First-principles data

NaAgTe [No. 67]; LDA; hole mass (harmonic mean over directions): 2.393 m_e; shear modulus (Hill average): 9.09 GPa; Young's modulus (Hill average): 24.38 GPa; Poisson's ratio (Hill average): 0.341; longitudinal speed of sound in a polycrystal: 2.728 km/s
BeZn2CdSeTe3 [No. 6]; HSE12; calculated band gap: 2.06 eV
VMoN2 [No. 164]; PBEsol (remark: doubtful: two programs disagree under PBEsol); energy of formation: -0.95 eV per atom
YScAl2N4 [No. 12], +2.4% equibiaxial strain in (010), other strain components zero; PBEsol; energy relative to the unstrained cell: 17.00 meV/atom; mean in-plane stress, positive in tension: 10.01 GPa
Ca2CdSi [No. 225]; PET-OMAD-S (machine-learned potential); bulk modulus: 42 GPa
SrSnF6 [No. 225]; HSE06; calculated smallest direct gap: 8.040 eV
Zn6S5Se [No. 160]; PET-OMAD-S (machine-learned potential); mean lattice thermal conductivity at 300 K: 17.75 W/(m K); lattice thermal conductivity across the c axis at 300 K: 18.70 W/(m K); lattice thermal conductivity along the c axis at 300 K: 15.85 W/(m K); mean lattice thermal conductivity at 300 K with a single isotope of each element: 18.90 W/(m K)
Hg2SiSe3S [No. 1]; LMBJ (remark: doubtful); hole mass (harmonic mean over directions): 0.686 m_e
Cu3Au-type VIr3, same cell size and shape as TiIr3; r2SCAN; resistivity at 300 K: 13.2 μΩ cm
Sc2C [No. 186]; HSEsol; density of states within about 0.2 eV of the Fermi level: 0.444 states/eV per atom
ordered Sc0.5In0.5N [No. 115]; r2SCAN; calculated band gap: 1.62 eV
Ga2NSb [No. 26], at p = 2 GPa; MACE-MPA-0 (machine-learned potential) (remark: doubtful: it relaxed to a cell whose proportions differ from the given one's by over 8%); lowest optical phonon at the zone centre (negative if imaginary): 44.09 cm⁻¹
Ba3In4O9 [No. 148]; MACE-MPA-0+D3(BJ) (machine-learned potential); energy of formation: -2.20 eV per atom
ordered Ga0.75Al0.25P0.5As0.5 [No. 25]; PBEsol (remark: doubtful); static permittivity: 13.2
ordered Al0.25Ga0.75Sb0.75P0.25 [No. 160]; HSE06; energy of formation: -0.28 eV per atom
LaIrAl5 [P4/mmm]; N12-SX; density of states within about 0.2 eV of the Fermi level: 0.185 states/eV per atom
ordered GeS0.5Te0.5 [No. 8], +1% equibiaxial strain in (001), other strain components zero; PBEsol; energy relative to the unstrained cell: 1.389 meV/atom; mean in-plane stress, positive in tension: 0.960 GPa
Mg2NbO3 [No. 12]; LAK; density of states within about 0.4 eV of the Fermi level: 0.329 states/eV per atom
Sr2Cd2In6O12Te [No. 42]; HSE06 (remark: doubtful: it includes the strain energy of another functional's geometry); energy of mixing from Sr4In6O12Te and Cd4In6O12Te in the I-43m structure: 1.161 meV/atom
FrCuS [Cmcm]; r2SCAN; volume: 35.3 Å³ per atom
InBr2I [No. 194]; AM05; hole mass (harmonic mean over directions): 1.442 m_e
ZrTi2S2Se4 [P3m1], on the lattice of ZrSn2S2Se4; r2SCAN+D3(BJ); lowest optical phonon at the zone centre (negative if imaginary): -39.23 cm⁻¹
La3MgN [No. 123], same cell size and shape as La3ZnN; PBEsol; calculated band gap: 0.00 eV
BiSbOSe2 [Cmc21]; r2SCAN+D3(BJ)-ATM (remark: doubtful: it includes the strain energy of another functional's geometry); energy of formation: -0.59 eV per atom
Mg4CuAl [No. 97]; LAK; density of states within about 0.4 eV of the Fermi level: 0.342 states/eV per atom
ZrNbSi2 [No. 11]; HISS; density of states within about 0.2 eV of the Fermi level: 0.345 states/eV per atom
LaZnSi [Imma]; r2SCAN; volume: 22.5 Å³ per atom
Fe4Ir [No. 87], uniaxial [110] strain of +3%, laterally clamped; HSE06; net moment: 2.63 μB per atom
Ga2Al2N3As [No. 156], at p = 5 GPa; HSE06; volume: 12.8 Å³ per atom
ScIrCo4 [No. 216]; SevenNet-l3i5 (machine-learned potential); energy of formation: -0.23 eV per atom
3R-MoS2 [R3m], +3% uniaxial strain along [11-20]; r2SCAN+D3(BJ) (remark: without LO-TO splitting); top optical phonon: 465 cm⁻¹ [experiment: unstrained MoS2 (P63/mmc): highest zone-centre phonon 470 cm⁻¹ (300 K, infrared reflectivity)]
1T-SnSe2 [No. 164]; r2SCAN+D3(BJ) (remark: doubtful: two programs disagree under rev-vdW-DF2); lattice constant c: 6.222 Å [experiment: c = 6.12 Å (CdI2-type layered, single crystal, XRD)]